Computed values

LDA gives Zr2Ta2Au (space group I4/mmm, tetragonal) an electronic density of states near the Fermi level (within about 0.2 eV) of 0.940 states/eV per atom.
HSEsol predicts that HfZr2Co3Zn3In3 (space group Imm2, orthorhombic) (biaxially strained by +1.5% in the (001) plane) (remark: doubtful: the gap is so narrow that the bands may be crossed or inverted) has a theoretical band gap of 0.1 eV.
r²SCAN predicts that C11b Ti2Pd (biaxially strained by +1.5% in the (110) plane) has a volume of 16 Å³ per atom. Experimentally, unstrained Ti2Pd (I4/mmm) has a volume of 16.00 Å³/atom (diffraction).
vdW-DF2 gives Ti4SiC2As (space group P-6m2) an electronic density of states near the Fermi level (within about 0.2 eV) of 0.530 states/eV per atom.
PET-OMat-S (machine-learned potential) gives AgZn2 (space group P-3m1, trigonal) a volume of 16 Å³ per atom.
HSE06 predicts that ScInAl2O6 (space group P-3m1, trigonal) has a theoretical minimum direct band gap of 4.893 eV.
SevenNet-l3i5 (machine-learned potential) predicts that Li3Hg2In3Te8 (space group P-4, tetragonal) has a volume of 35 Å³ per atom.
HSE06+D3 gives SiF4 (space group I-43m, cubic) (external pressure of 6 GPa) a theoretical band gap of 10.4 eV.
r2SCAN+rVV10 predicts that LuCoIn5 (space group P4/mmm, tetragonal) has an electronic density of states near the Fermi level (within about 0.2 eV) of 0.322 states/eV per atom.
r²SCAN predicts that BeHgCd2S4 (space group R3m, rhombohedral) has a hole conductivity effective mass (directional harmonic mean) of 0.392 m_e.
HSE06 predicts that CoNiW2P4 (space group P-3m1, trigonal) has a theoretical band gap of 0.0 eV.
LDA gives SrAl2Te4 (space group P4/nbm, tetragonal) a CBM effective mass of 0.26 m_e.
HSE06 predicts that PdAlSn (space group F-43m, cubic) has a theoretical band gap of 0.0 eV.
MS1 gives CaRuPtSi2 (space group I-4m2, tetragonal) an electronic density of states near the Fermi level (within about 0.2 eV) of 0.292 states/eV per atom.
HSE12s predicts that W2AlGaS8 (space group Cm, monoclinic) has a volume of 19 Å³ per atom.
HSE06 predicts that TiOs2Sn (space group Fm-3m) has a theoretical minimum direct band gap of 1.357 eV, a Voigt–Reuss–Hill shear modulus of 147.7 GPa, a Young's modulus E in the Hill approximation of 374.0 GPa, a stiffness matrix element C11 of 450.6 GPa, a stiffness matrix element C12 of 174.5 GPa and a stiffness matrix element C44 of 154.4 GPa.
PBEsol gives YAg (space group Cmcm) a lattice parameter a of 3.681 Å, a unit-cell edge length b of 10.88 Å, a unit-cell parameter c of 4.735 Å, a mass per unit volume of 6.892 g cm⁻³ and a ⟨dNN⟩ of 2.979 Å.
LDA gives TiN an electronic density of states near the Fermi level (within about 0.4 eV) of 0.398 states/eV per atom.
SevenNet-l3i5 (machine-learned potential) gives K2NaInF6 (space group I4/m) (on the lattice of Rb2NaInF6) a lowest zone-center optical phonon frequency (negative if imaginary) of -50.77 1/cm.
PBEsol gives Hf2Mn3Ir (space group R-3m, rhombohedral) (biaxially strained by -2% in the (11-20) plane) (remark: not the ground state; doubtful) an electronic density of states near the Fermi level (within about 0.2 eV) of 1.013 states/eV per atom, a DOS spin polarization near EF of -5.49 %, a maximum spin magnetic moment on a single atom of 1.463 μ_B, an energy relative to the unstrained structure of -2.210 meV per atom and a mean in-plane normal stress in the tension-positive convention of -7.415 GPa.
rVV10 predicts that Sn2PtS3Se3 (space group P3m1, trigonal) (external pressure of 2 GPa) has a lowest zone-center optical phonon frequency (negative if imaginary) of 28.62 1/cm.
PBEsol predicts that Ru2CO (space group I4_1/amd, tetragonal) has a formation energy of 0.3 eV per atom.
SevenNet-l3i5 (machine-learned potential) predicts that B5N4As (space group I-4m2, tetragonal) (remark: doubtful: it relaxed to a cell whose proportions differ from the given one's by over 8%) has a Voigt–Reuss–Hill shear modulus of 138.1 GPa, a Young's modulus E in the Hill approximation of 356.6 GPa, a stiffness matrix element C11 of 620.4 GPa, a stiffness matrix element C12 of 109.1 GPa, a stiffness matrix element C13 of 201.9 GPa and a stiffness matrix element C33 of 350.0 GPa.
PBEsol predicts that Ru4Al3Ge (space group Pmmm) has an elastic-constant Debye temperature TD of 509.8 K.